optB88-vdW gives C2H8IN in C2/m a volume of 11.1 Å³ per atom. PBEsol gives Cs3MoO3Br3 in R3 a volume of 29.5 Å³ per atom. rev-vdW-DF2 predicts that Mo2Re2SSe7 in Cm (+0.8% uniaxial strain along [001]) has a volume of 20.2 Å³ per atom. PBEsol predicts that Nb3S5 in P1 has a volume of 17.6 Å³ per atom. optPBE-vdW predicts that GaAl2Sb3 in P3m1 has a volume of 30.4 Å³ per atom. r2SCAN gives Ti2Pt3Ni3 in Pmmm (+0.5% uniaxial strain along [010]) a volume of 13.4 Å³ per atom. PBEsol gives AgCd2AlSe4 in I-42m a volume of 26.1 Å³ per atom. PBEsol predicts that Ni3Pd in I4/mmm (no spin) has a volume of 11.5 Å³ per atom. r2SCAN gives SrCu2SiS4 in P-42c (at 1.5 GPa) a volume of 20.7 Å³ per atom. rVV10 gives niobium tetrafluoride (NbF4) in I4/mmm (+1% biaxial strain in the (001) plane) a volume of 13.7 Å³ per atom. Experiment gives CCl3F3Si (C2/m) at ambient pressure a volume of 21.24 Å³/atom (diffraction). PET-MAD-S 1.6+D3(BJ) (machine-learned potential) gives CCl3F3Si in C2/m (at 6 GPa) a volume of 15.9 Å³ per atom. PET-OMat-S (machine-learned potential) gives GaB4As3PSb in P1 (at 3 GPa) a volume of 15.5 Å³ per atom. PBEsol gives TaV2P3 in Immm (at 3 GPa) a volume of 14.1 Å³ per atom. SevenNet-l3i5 (machine-learned potential) predicts that YAlO2S in P4mm (-3.6% biaxial strain in the (001) plane) has a volume of 14.0 Å³ per atom. Experimentally, unstrained UIr3B2 (P6/mmm) has a volume of 13.24 Å³/atom (diffraction). LDA gives UIr3B2 in P6/mmm (+1.5% uniaxial strain along [0001]) a volume of 13.0 Å³ per atom. r²SCAN+D3(BJ) predicts that NbPt3S4Se4 in P3m1 (at 1 GPa) has a volume of 19.9 Å³ per atom. SevenNet-l3i5 (machine-learned potential) gives CaLaPd2As2 in P-3m1 (-2.25% biaxial strain in the (0001) plane) a volume of 21.8 Å³ per atom. r2SCAN predicts that Pt2Cu3Al5 in P4/mmm has a volume of 13.6 Å³ per atom. PBEsol predicts that Mg2AgAlTe4 in I-42m has a volume of 31.5 Å³ per atom. rev-vdW-DF2 predicts that Bi4Te4SeS in P2/m (-1.5% uniaxial strain along [010]) has a volume of 32.1 Å³ per atom. MACE-MPA-0 (machine-learned potential) gives MnPd4Ag in P-1 a volume of 15.8 Å³ per atom. PBEsol gives Sc4AgGa2In in R-3m (at 16 GPa) a volume of 16.9 Å³ per atom. MACE-MPA-0 (machine-learned potential) gives ordered Hf0.5Ti0.5Ag5 in I4/mmm (-0.5% uniaxial strain along [001]) a volume of 18.2 Å³ per atom. PET-OMat-S (machine-learned potential) gives Hf2OsPdP2 in P-4m2 a volume of 18.2 Å³ per atom. PBEsol predicts that AsSeO in I4/mmm has a volume of 16.2 Å³ per atom. r²SCAN+rVV10 predicts that Ca4NiPd3Zn2 in C2 has a volume of 20.4 Å³ per atom. In experiments on LiHS (Pmc21), the volume is 15.81 Å³/atom (diffraction). r2SCAN gives LiHS in Pmc21 a volume of 15.7 Å³ per atom. r2SCAN gives Lu6TaO12 in R-3 (-2% biaxial strain in the (0001) plane) a volume of 12.5 Å³ per atom. Experiment gives SO2 (Aea2) a volume of 18.45 Å³/atom (143 K, diffraction). rev-vdW-DF2 predicts that sulfur dioxide (SO2) in P42/mnm has a volume of 10.4 Å³ per atom. PBEsol gives FeCo3Zn4 in P4/mmm a volume of 11.7 Å³ per atom. PBEsol gives Zr4ZnSnC2 in P-6m2 a volume of 17.1 Å³ per atom. r2SCAN gives CsTaH6 in R-3 a volume of 27.9 Å³ per atom.